Calculated properties

body-centered cubic Ni by DFT-LDA => average volume per atom 10.1 Å^3/atom [measured: Ni (Fm-3m): volume 10.94 Å³/atom (293 K, diffraction)]
monoclinic ZrTeFI (Pm) by r2SCAN+D3(BJ) => E − E(R3m order, 40% unlike pairs) 14.45 meV per atom
RuAg2CuO4 (P2/m) by MACE-MPA-0 (machine-learned potential) => VRH shear modulus G 26.97 GPa, Young's modulus (Voigt–Reuss–Hill average) 74.21 GPa, Poisson's ratio (Voigt–Reuss–Hill average) 0.376, polycrystalline longitudinal elastic wave velocity v_l 4.386 km s⁻¹, aggregate shear-wave velocity V_S 1.956 km s⁻¹, elastic Debye temperature θ_D 278.8 K
trigonal SnAl₂MgO₆ (P-3m1) by r2SCAN meta-GGA => electron effective mass 0.45 mₑ
Fr2ZrH6 (P-3m1) by HSE06 hybrid DFT => elastic stiffness coefficient c33 13.74 GPa, elastic stiffness coefficient c44 7.23 GPa, Poisson's ratio (Voigt–Reuss–Hill average) 0.240, polycrystalline longitudinal elastic wave velocity v_l 2.107 km s⁻¹, aggregate shear-wave velocity V_S 1.232 km s⁻¹, elastic Debye temperature θ_D 146.0 K
tetragonal PtBaRb₂O₄ (I-4m2) by OFR2 (remark: doubtful: a missing or small moment may come from starting with too little spin, or none) => electronic DOS in a window of about ±0.2 eV centered on the Fermi energy 1.396 states/eV per atom
La3Cu (P4/mmm) by DFT (PBEsol) => ΔE_f -0.04 eV/atom
h-Al₂Ti, (100)-plane biaxial strain: +2.25% by N12 => electronic DOS in a window of about ±0.2 eV centered on the Fermi energy 0.440 states/eV per atom, E_strain 9.384 meV per atom, average in-plane stress (σ_xx + σ_yy)/2 (tensile > 0) 4.563 GPa
rhombohedral InBiSe₂ (R-3m) by HSE06 hybrid DFT => average volume per atom 28.9 Å^3/atom
rhombohedral FeLiO₃ (R-3) by DFT (PBEsol) => magnetization M 0.00 μB per atom
TiPtNi2Ge2 (P4mm) by PET-OMat-S (machine-learned potential) => ΔE_f -0.46 eV/atom
Y3Rh2AuIn3 (P-62m) by DFT (PBEsol) => ΔE_f -0.76 eV/atom
monoclinic FeCrSr₄O₆ (C2/m), +1.6% [001] uniaxial strain, lateral dimensions fixed by DFT (PBEsol) => magnetization M 0.13 μB per atom
rhombohedral SnCo₄ (R-3m) by PBEsol+SOC => electronic DOS in a window of about ±0.2 eV centered on the Fermi energy 1.287 states/eV per atom, maximum local spin moment 1.797 μ_B, largest single-atom μ_orb (magnitude) 0.098 μ_B
monoclinic Ti₆C₃N (C2) by r2SCAN meta-GGA => electronic DOS in a window of about ±0.2 eV centered on the Fermi energy 0.472 states/eV per atom
tetragonal ZnRu₅Hf₄ (P4/mmm) by HSE06 hybrid DFT => electronic DOS in a window of about ±0.2 eV centered on the Fermi energy 0.269 states/eV per atom
orthorhombic Cd₄SeTeS₂ (Amm2), (100)-plane biaxial strain: -0.8% by Stillinger-Weber (force field) => E_strain 1.227 meV per atom, average in-plane stress (σ_xx + σ_yy)/2 (tensile > 0) -0.886 GPa
Na2ScFeO4 (P2/m) by MACE-MPA-0 (machine-learned potential) => wavenumber of the lowest-lying optical phonon at the Brillouin zone centre (negative if imaginary) 140.3 1/cm
hexagonal Ti₄C₂AsSe (P-6m2) by PET-MAD-S 1.6 (machine-learned potential) => elastic stiffness coefficient c44 147.1 GPa, Poisson's ratio (Voigt–Reuss–Hill average) 0.177, polycrystalline longitudinal elastic wave velocity v_l 7.348 km s⁻¹, aggregate shear-wave velocity V_S 4.603 km s⁻¹, elastic Debye temperature θ_D 635.9 K
orthorhombic CO₂ (Pbcn), at 4.5 GPa by evGW0@r2SCAN => theoretical E_g^dir 10.94 eV
tetragonal Al₄Ni₅Mo (P4/mmm), +1.5% (001) biaxial strain, out-of-plane dimension fixed by r2SCAN meta-GGA => electronic DOS in a window of about ±0.2 eV centered on the Fermi energy 0.619 states/eV per atom, E_strain 6.227 meV per atom, average in-plane stress (σ_xx + σ_yy)/2 (tensile > 0) 5.688 GPa
tetragonal Ga₄Fe₅Mn (P4/mmm) by HSE06 hybrid DFT => magnetization M 1.37 μB per atom
hexagonal WS₂ (P-6m2), at 4.5 GPa by rVV10 => average volume per atom 18.7 Å^3/atom [measured: WS2 (R3m) at ambient pressure: volume 17.74 Å³/atom (diffraction)]
trigonal Bi₂CaO₆ (P-31m), (10-10)-plane biaxial strain: +1% by HSE06 hybrid DFT => electron effective mass 0.38 mₑ